Calculations on hcp elemental magnesium (+1.5% (10-10) biaxial strain) with DFT-PBEsol yield a mean atomic volume of 22.7 Å3/atom. Experimentally, unstrained Mg (P63/mmc) has a volume of 23.79 Å³/atom (diffraction).
With MACE-MPA-0 (machine-learned potential), we obtain for RuCoCu4Al6 (space group P2/m, monoclinic) (at 4.5 GPa) a mean atomic volume of 13.4 Å3/atom.
Calculations on Ge2Si3 (space group Imm2, orthorhombic) (under uniaxial strain of +1% in the [001] direction) with DFT-PBEsol yield a mean atomic volume of 21.1 Å3/atom.
Calculations on Ru11Pt (space group Pmm2, orthorhombic) with GFN1-xTB (tight binding) yield a mean atomic volume of 14.4 Å3/atom.
With MACE-MPA-0 (machine-learned potential), we obtain for CdHg4S4Te (space group R3m, rhombohedral) a mean atomic volume of 28.8 Å3/atom.
Calculations on NaCl-type barium monoselenide with MACE-MPA-0 (machine-learned potential) yield a mean atomic volume of 37.1 Å3/atom. Experiment gives BaSe (Fm-3m) a volume of 35.94 Å³/atom (diffraction).
Calculations on Ga2AsBi (space group P-4m2) with DFT-r2SCAN yield a mean atomic volume of 22.7 Å3/atom.
Calculations on SnSiGe2 (space group P-4m2, tetragonal) (under uniaxial strain of +1.2% in the [001] direction) with PET-MAD-S 1.6 (machine-learned potential) yield a mean atomic volume of 25.0 Å3/atom.
With DFT-r2SCAN, we obtain for Cd2SeTe (space group P4/mmm) (at 1.5 GPa) a mean atomic volume of 25.1 Å3/atom.
Calculations on MgCl2 (space group P42/mnm) with PET-MAD-S 1.6+D3(BJ) (machine-learned potential) yield a mean atomic volume of 21.4 Å3/atom. Measurements on MgCl2 (P-3m1) find a volume of 22.68 Å³/atom (diffraction).
Calculations on LiGa2 (space group P6/mmm) with SevenNet-0 (machine-learned potential) yield a mean atomic volume of 16.9 Å3/atom.
Calculations on Y3Ga2Al3N8 (space group Cm, monoclinic) with DFT-PBEsol yield a mean atomic volume of 10.9 Å3/atom.
Calculations on Ru5Pt (space group P-6m2) (+0.75% biaxial strain in the (0001) plane) with DFT-PBE yield a mean atomic volume of 14.2 Å3/atom.
With DFT (LDA), we obtain for Cs2AgCrCl6 (space group P-3m1, trigonal) (under uniaxial strain of +1% in the [11-20] direction) a mean atomic volume of 25.7 Å3/atom.
With PET-OMat-S (machine-learned potential), we obtain for Ir3PdFe3 (space group R3) a mean atomic volume of 13.6 Å3/atom.
Calculations on rock-salt SrSe (space group Fm-3m) with rev-vdW-DF2 yield a mean atomic volume of 30.7 Å3/atom. As measured, it has a volume of 30.23 Å³/atom (diffraction).
Calculations on SnGe3 (space group R3m, rhombohedral) with GFN1-xTB (tight binding) yield a mean atomic volume of 26.2 Å3/atom.
Calculations on CsO3Cl (space group R3m, rhombohedral) (+0.75% (11-20) biaxial strain) with PET-OMat-S (machine-learned potential) yield a mean atomic volume of 21.6 Å3/atom. Experimentally, unstrained CsO3Cl (R3m) has a volume of 19.67 Å³/atom (298 K, diffraction).
With SevenNet-0 (machine-learned potential), we obtain for RuCu9Al2 (space group P-3m1, trigonal) (at 5 GPa) a mean atomic volume of 12.1 Å3/atom.
With DFT-PBEsol, we obtain for Sn6O (space group P-31m) (at 8 GPa) a mean atomic volume of 21.2 Å3/atom.
With DFT-PBE, we obtain for Sn2SSe (space group Pmm2, orthorhombic) a mean atomic volume of 26.8 Å3/atom.
With DFT (LDA), we obtain for cubic titanium(IV) oxide (space group Fm-3m, cubic) a mean atomic volume of 8.9 Å3/atom. Measurements on TiO2 (P42/mnm) find a volume of 10.39 Å³/atom (300 K, diffraction).
With PET-MAD-S 1.6 (machine-learned potential), we obtain for C49 titanium digermanide a mean atomic volume of 15.9 Å3/atom. In the lab, TiGe2 (Fddd) shows a volume of 15.97 Å³/atom (diffraction).
With DFT-PBEsol, we obtain for Cu2SeSO8 (space group Amm2, orthorhombic) (-1% (001) biaxial strain) a mean atomic volume of 11.3 Å3/atom.
Calculations on hexagonal zinc thioindate (space group P6_3mc, hexagonal) (under uniaxial strain of -2% in the [1-100] direction) with optB88-vdW yield a mean atomic volume of 23.7 Å3/atom. In the lab, unstrained ZnIn2S4 (P63mc) shows a volume of 22.63 Å³/atom (diffraction).
With DFT (LDA), we obtain for scandium orthotantalate (ScTaO4) (space group P-4m2, tetragonal) a mean atomic volume of 10.0 Å3/atom.
Calculations on Al4P3As (space group R3m, rhombohedral) (under uniaxial strain of -2% in the [1-100] direction) with SevenNet-l3i5 (machine-learned potential) yield a mean atomic volume of 21.2 Å3/atom.
Calculations on Ga2PAs (space group Pmn2_1, orthorhombic) with DFT-r2SCAN yield a mean atomic volume of 21.5 Å3/atom.
With revPBE, we obtain for BaTiO3 (space group Amm2) (-2.4% biaxial strain in the (100) plane) a mean atomic volume of 13.4 Å3/atom. In experiments on unstrained BaTiO3 (Amm2), the volume is 12.87 Å³/atom (diffraction).
Calculations on InGa2Al2Sb5 (space group Cm, monoclinic) with revTPSS yield a mean atomic volume of 30.2 Å3/atom.
Calculations on GeBi3GaSe7 (space group P3m1, trigonal) with rVV10 yield a mean atomic volume of 27.4 Å3/atom.
With revPBE, we obtain for InGaSe3 (space group R3c) a mean atomic volume of 25.7 Å3/atom.